Calculated properties

| formula | space group | system | functional | remark | result | experiment |
|---|---|---|---|---|---|---|
| InGa₂Al₂As₅ | I4̄m2, no. 119 | - | GFN1-xTB (tight binding) | - | G_VRH 23.27 GPa; isotropic Young's modulus in the Voigt–Reuss–Hill (VRH) scheme 61.95 GPa; stiffness matrix element C11 97.88 GPa; stiffness matrix element C12 35.97 GPa; stiffness matrix element C13 51.36 GPa; stiffness matrix element C33 77.79 GPa | - |
| CsRb₂BiF₆ | R3, no. 146 | (0001) biaxial strain, ε = +0.5% | DFT-r2SCAN | - | a-axis lattice constant 6.982 Å; unit-cell edge length c 16.61 Å; ρ 4.454 g/cc; average nearest-neighbour interatomic distance 2.434 Å; smallest first-neighbour distance of fluorine 2.203 Å; longest F–neighbour distance in the first coordination sphere 2.339 Å | - |
| BI₃ (triiodoborane) | P6₃/m, no. 176 | - | r2SCAN+D4 | - | mean atomic volume 39.6 A^3/atom | volume 38.96 Å³/atom (diffraction) |
| NaInSi | P4/nmm, no. 129 | lattice parameters set to NaAlSi values | DFT (LDA) | - | DOS within ~0.2 eV of EF 0.242 states/eV per atom | - |
| VPd2Pt | P4/mmm | -2.4% biaxial strain in the (100) plane | DFT-r2SCAN | - | mean atomic volume 14.3 A^3/atom | - |
| K3Bi3Te2SSe3 | Cm | - | DFT-r2SCAN | - | mean S–neighbor distance (6 nearest neighbors) 3.174 Å; mean Te–neighbor distance (6 nearest neighbors) 3.291 Å | - |
| Zr₃SSe₅ | P3m1, no. 156 | under 4 GPa | PET-OMAD-S+D3(BJ) (machine-learned potential) | - | mean atomic volume 20.7 A^3/atom | - |
| SrCuIn | C2/m, no. 12 | - | vdW-DF-cx | doubtful: it relaxed to a cell whose proportions differ from the given one's by over 8% | DOS within ~0.2 eV of EF 0.533 states/eV per atom | - |
| Ti₂CGe | R3m, no. 160 | - | DFT-PBEsol | - | ρ(300 K) 16.3 uOhm cm | Ti2CGe (phase not stated): resistivity 30 μΩ cm (298 K, bulk sample, RRR 3.2) |
| BiYF₆ | Fm3̄m, no. 225 | - | DFT-r2SCAN | - | ρ 3.904 g/cc; average nearest-neighbour interatomic distance 2.187 Å; a-axis lattice constant 8.882 Å; mean bond length between the Y site and its 6 nearest neighbours 2.176 Å | - |
| CsBa2TlI6 | R3 | - | DFT-PBEsol | - | heat of formation -1.66 eV/atom | - |
| ordered Sc₀.₅Ga₀.₅N | R3̄m, no. 166 | uniaxial strain ε = -2% along [0001] | TM | - | energy relative to the unstrained structure 5.482 meV/atom; applied uniaxial stress (σ > 0 for tension) -7.912 GPa | - |
| GeTe₂ (germanium ditelluride) | P6₃mc, no. 186 | - | DFT-HSE06 | doubtful | DOS within ~0.2 eV of EF 0.504 states/eV per atom | - |
| ordered Mg₀.₆Zn₀.₄Se | C2/m, no. 12 | - | DFT-r2SCAN | - | electron band mass 0.28 m_e | - |
| Sc₃In₃Al₂N₈ | P2/m, no. 10 | uniaxial strain ε = -3% along [010] | CAM-B3LYP | - | calculated direct gap Eg,dir 6.345 eV | - |
| ordered Hf₀.₇₅Zr₀.₂₅Se₂ | P3̄m1, no. 164 | - | DFT (LDA) | - | calculated band-gap energy 0.30 eV | - |